DFT-PBE gives Zn2PbP2 (P-4m2) a ΔEf of 0.09 eV per atom.
DFT-PBE predicts that rhombohedral Cd7S2Se5 (R-3m, No. 166) has a ΔEf of -0.48 eV per atom.
EAM (force field) predicts that D0a Ni3Ta (under uniaxial strain of +0.5% in the [001] direction) has a V/N of 12.0 Å³/atom. Measurements on unstrained Ni3Ta (Pmmn) find a volume of 12.22 Å³/atom (diffraction).
DFT (r2SCAN) predicts that monoclinic chromium titanium vanadium carbide CrTi2VC4 (C2/m, No. 12) ((100) in-plane biaxial strain of -1.6%) has a lattice constant a of 9.993 Å, a b-axis lattice constant of 2.922 Å, a c-axis length of 5.067 Å, a density of 5.616 g cm⁻³, an average distance from each atom to its closest neighbor of 2.072 Å and a d_min(Ti–first shell) of 2.120 Å.
DFT (r2SCAN) gives anatase HfO2 (I41/amd) (-0.5% biaxial strain in the (001) plane) a frequency of the lowest Γ-point optical mode (negative values denote imaginary frequencies) of 121.8 cm-1.
hybrid DFT (HSE06) predicts that tetragonal lead hafnium titanium oxide Pb2HfTiO6 (P4/mmm, No. 123) (under an applied pressure of 4 GPa) has a calculated E_gap of 2.83 eV.
WC gives tetragonal lithium mercury tin antimonide LiHgSnSb2 (P-4m2, No. 115) an average DOS within approximately ±0.2 eV of the Fermi level of 0.273 states/eV per atom, an elastic tensor component C11 of 40.35 GPa, an elastic tensor component C12 of 64.72 GPa, an elastic tensor component C13 of 29.35 GPa, an elastic tensor component C33 of 37.50 GPa and an elastic tensor component C44 of 14.22 GPa.
DFT (r2SCAN) predicts that IrPt2Te6 (C2/m) has an average DOS within approximately ±0.2 eV of the Fermi level of 0.207 states/eV per atom.
optB88-vdW gives trigonal Cd6S5Se (P3m1, No. 156) (biaxially strained by +1.6% in the (10-10) plane, cell otherwise fixed) a calculated smallest direct gap of 0.493 eV.
DFT-PBE predicts that cubic rubidium cadmium chloride (using the CsCdCl3 cell parameters) has a VRH shear modulus G of 12.38 GPa, an isotropic Young's modulus in the Voigt–Reuss–Hill (VRH) scheme of 32.22 GPa, an elastic tensor component C11 of 47.85 GPa, an elastic tensor component C12 of 16.71 GPa and an elastic tensor component C44 of 10.61 GPa.
MACE-MPA-0 (machine-learned potential) gives rhombohedral TlScSeTe (R3m, No. 160) a VRH shear modulus G of 20.28 GPa, an isotropic Young's modulus in the Voigt–Reuss–Hill (VRH) scheme of 50.67 GPa, an elastic tensor component C11 of 63.01 GPa, an elastic tensor component C12 of 15.16 GPa, an elastic tensor component C13 of 21.63 GPa and an elastic tensor component C33 of 60.70 GPa.
DFT-PBEsol gives rhombohedral intermetallic RuPt (R-3m, No. 166) a V/N of 14.2 Å³/atom.
DFT (r2SCAN) gives SnSi5 (P3m1) (-2.4% biaxial strain in the (0001) plane) a frequency of the lowest Γ-point optical mode (negative values denote imaginary frequencies) of 71.07 cm-1.
DFT-PBEsol predicts that orthorhombic barium hafnium titanium oxide Ba3HfTi2O9 (Pmm2, No. 25) (under uniaxial strain of +0.8% in the [010] direction) (remark: doubtful) has a directional harmonic mean hole mass ⟨1/mh*⟩⁻¹ of 1.216 m₀.
DFT-PBEsol predicts that cubic zirconium cobalt arsenide ZrCoAs (F-43m, No. 216) has a static εr of 26.6.
MACE-MPA-0 (machine-learned potential) gives trigonal magnesium cadmium telluride MgCd3Te4 (P3m1, No. 156) (under uniaxial strain of +3% in the [11-20] direction) an E_strain of 3.124 meV/atom and a tension-positive uniaxial stress of 0.922 GPa.
DFT-PBE gives Cu2Te (C2/c) a V/N of 25.0 Å³/atom.
SCAN predicts that monoclinic niobium tungsten oxide Nb3WO8 (P2/m, No. 10) (biaxially strained by +2% in the (001) plane, cell otherwise fixed) has a calculated E_gap of 0.00 eV.
PBE0 gives rhombohedral CdI2 (cadmium iodide) (R-3m, No. 166) a calculated smallest direct gap of 3.957 eV. Measurements on CdI2 (P63mc) find a smallest direct gap of 3.8 eV (at an unstated temperature, by optical reflectivity, on a single crystal).
DFT-PBE predicts that cubic barium lead titanium oxide Ba2PbTiO6 (Fm-3m, No. 225) has an average electronic part of the relative permittivity of 6.275, a static refractive index n(0) averaged over directions of 2.505 and a Δn (ne − no) of 0.000.
DFT-PBE gives orthorhombic AlTaO4 (aluminum tantalate) (Cmmm, No. 65) ((100) in-plane biaxial strain of -1%) a static εr of 36.7.
PET-OMat-S (machine-learned potential) gives cubic InN (indium nitride) (F-43m, No. 216) (under uniaxial strain of +2% in the [111] direction) an E_strain of 3.887 meV/atom and a tension-positive uniaxial stress of 3.925 GPa.
DFT-PBE predicts that double perovskite BYNO (under uniaxial strain of -0.75% in the [111] direction) (remark: without LO-TO splitting) has a highest optical phonon frequency at Γ of 779 cm-1. Experiment gives unstrained Ba2YNbO6 (Fm-3m) a highest zone-centre phonon of 806 cm⁻¹ (powder, Raman).
DFT-PBEsol gives tetragonal Co2GeSi (P4/mmm, No. 123) a net magnetization of 0.20 μB per atom.